FeK$_3$O$_4$ in P2$_1$2$_1$2$_1$ | r²SCAN+U | formation energy per atom: -1.53 eV atom⁻¹
Li$_2$BeC$_2$O$_6$ in P1 | r2SCAN meta-GGA | calculated electronic band gap: 5.14 eV
cubic LaAlO3 in Pm-3m | r2SCAN meta-GGA | bulk elastic modulus: 212 GPa; vs measured: LaAlO3 (R-3c): bulk modulus 190 GPa
Pb$_2$BF$_7$ in Cc | DFT (PBE) | formation energy per atom: -2.56 eV atom⁻¹